Calculated properties

When Cd substituting for In (site 2 of 2) in ZnIn2Se4 [I-4] (under -1% of biaxial strain in the (001) plane, 1 in 10) is calculated with GGA-PBEsol, the length of lattice vector a is 5.619 Å, the c-axis length is 11.57 Å, the average bond length at the dopant site (4 nearest neighbors) is 2.631 Å and the change in average atomic volume is -0.458 %. When a sheet of H2MnO2 is calculated with GGA-PBEsol, the length of lattice vector a is 3.286 Å and the thickness excluding van der Waals radii is 4.059 Å. When HfSnS2Se2 [P2/m] is calculated with PBE+D3(BJ), the length of lattice vector a is 5.927 Å, the lattice constant b is 3.690 Å, the c-axis length is 6.545 Å, the volumetric mass density is 6.032 g/cm3, the mean nearest-neighbor separation is 2.610 Å and the cell angle beta (conventional cell) is 93.24 °. When Si incorporated on the Sn sublattice (Si_Sn) in rutile SnO2 (1 in 8) is calculated with GGA-PBE, the length of lattice vector a is 4.760 Å, the c-axis length is 3.164 Å, the average bond length at the dopant site (6 nearest neighbors) is 1.869 Å and the change in average atomic volume is -4.719 %. When Sc3GaAl2N6 [P1] is calculated with GGA-PBEsol, the length of lattice vector a is 3.335 Å, the lattice constant b is 4.929 Å and the c-axis length is 9.046 Å. When a nanosheet of Sb2Se3 is calculated with GGA-PBEsol, the length of lattice vector a is 3.970 Å, the lattice constant b is 9.970 Å and the thickness excluding van der Waals radii is 6.008 Å. We ran r²SCAN on LiPd7 [Fm-3m] and found that its length of lattice vector a is 7.764 Å. We ran r²SCAN on Ge incorporated on the Al sublattice (Ge_Al) (next to 4 As) in Al5P2As3 [I-4m2] (1 in 15) and found that its length of lattice vector a is 3.960 Å, its c-axis length is 28.02 Å, its average bond length at the dopant site (4 nearest neighbors) is 2.510 Å and its change in average atomic volume is 0.412 %. When TiSiC2 [P3m1] is calculated with GGA-PBE, the length of lattice vector a is 3.201 Å, the c-axis length is 10.65 Å, the volumetric mass density is 3.513 g/cm3, the mean nearest-neighbor separation is 1.947 Å and the closest atom–atom distance is 1.899 Å. We ran GGA-PBE on TiNiGe [Pnma] and found that its length of lattice vector a is 6.262 Å, its lattice constant b is 3.754 Å, its c-axis length is 7.169 Å, its volumetric mass density is 7.062 g/cm3, its mean nearest-neighbor separation is 2.456 Å and its mean bond length at the Ge site for 9-fold coordination is 2.540 Å. Experimentally, it has a = 6.244, b = 3.747, c = 7.147 Å (powder, experimental cell quoted from ICSD 53862, on the paper's own axes) and a density of 7.11 g/cm³ (NiTiSi type, 293 K, X-ray density, X-ray diffraction). When Cu incorporated on the Mn sublattice (Cu_Mn) in L12 Ni3Mn [Pm-3m] (1 in 8) is calculated with GGA-PBEsol, the length of lattice vector a is 3.500 Å, the average bond length at the dopant site (12 nearest neighbors) is 2.476 Å and the change in average atomic volume is -0.368 %. When S incorporated on the N sublattice (S_N) in δ-HfN (1 in 16) is calculated with GGA-PBE, the length of lattice vector a is 4.590 Å, the average bond length at the dopant site (6 nearest neighbors) is 2.467 Å and the change in average atomic volume is 3.104 %.